Computed values

CaBaPBr in R3̄m, rhombohedral
functional: PET-OMat-S (machine-learned potential)
remark: doubtful: it relaxed to a cell whose proportions differ from the given one's by over 8%
minimum optical phonon frequency ω_min at the Γ point (imaginary modes negative): 32.28 cm-1
direction-averaged lattice contribution to the thermal conductivity at room temperature: 1.479 W m⁻¹ K⁻¹
κ_lat ⊥ c at room temperature: 2.118 W m⁻¹ K⁻¹
lattice thermal conductivity parallel to c (300 K): 0.200 W m⁻¹ K⁻¹
isotropic average of the lattice thermal conductivity tensor at room temperature in the absence of isotopic disorder: 1.484 W m⁻¹ K⁻¹

Zn₆S₃Se₂Te in R3m, rhombohedral
functional: r²SCAN
electron effective mass m*: 0.16 m0

AlGa₂Te₃ in C2/m, monoclinic, [010] axis strained uniaxially by -1.2%
functional: rVV10
cell volume per atom: 31.5 Å3/atom

Cu₃Rh in Pmm2, orthorhombic
functional: r²SCAN
crystal density: 9.993 g/cc
mean nearest-neighbour (NN) spacing: 2.531 Å
lattice parameter along the a axis: 2.707 Å
b-axis length: 4.199 Å
lattice parameter c: 4.293 Å
mean distance between the rhodium site and the 12 closest atoms: 2.592 Å

Ti₂Ge in I4/mmm, tetragonal
functional: r²SCAN
crystal density: 5.874 g/cc
mean nearest-neighbour (NN) spacing: 2.732 Å
lattice parameter along the a axis: 3.325 Å
lattice parameter c: 8.608 Å
mean distance between the titanium site and the 10 closest atoms: 2.783 Å

SnCu₄Ca in F4̄3m, cubic
functional: GGA-PBEsol
calculated band gap E_g: 0.00 eV

AuRb₅I₄ in I4/mmm, tetragonal, +1.5% biaxial strain parallel to (001), zero out-of-plane strain
functional: HISS
calculated lowest direct band-gap energy E_dir: 3.556 eV

GaIn₃NAs₃ in Cm, monoclinic
functional: HISS
cell volume per atom: 22.9 Å3/atom

W₃TaTi₂ in P3m1, trigonal
functional: GGA-PBEsol
calculated band gap E_g: 0.00 eV

SrCaF4 in P4/mmm
functional: HSE
calculated band gap E_g: 9.02 eV

cubic boron monoarsenide
functional: AFQMC
cell volume per atom: 13.6 Å3/atom
observed: volume = 13.63 Å³/atom (diffraction)

CdSiSb₂ in I4̄2d, tetragonal
functional: r²SCAN
E_form: 0.01 eV per atom

SnHfS₄ in C2/c, monoclinic
functional: HSE
calculated lowest direct band-gap energy E_dir: 1.717 eV

AgW₂Ta₂ in I4/mmm, tetragonal
functional: GGA-PBEsol
D(E) averaged from about 0.2 eV below to about 0.2 eV above E_F: 0.852 states/eV per atom
shear modulus (VRH average): 49.52 GPa
polycrystalline Young's modulus (Hill): 138.3 GPa
C11: 296.1 GPa
C12: 217.2 GPa
C13: 209.4 GPa

Hf₂BiNaO₆ in Imm2, orthorhombic
functional: MACE-MPA-0 (machine-learned potential)
E_form: -2.83 eV per atom

Sn₂SiGe₄C in Cm, monoclinic
functional: GFN1-xTB (tight binding)
ω_max(Γ) of the simulation cell: 673.9 cm-1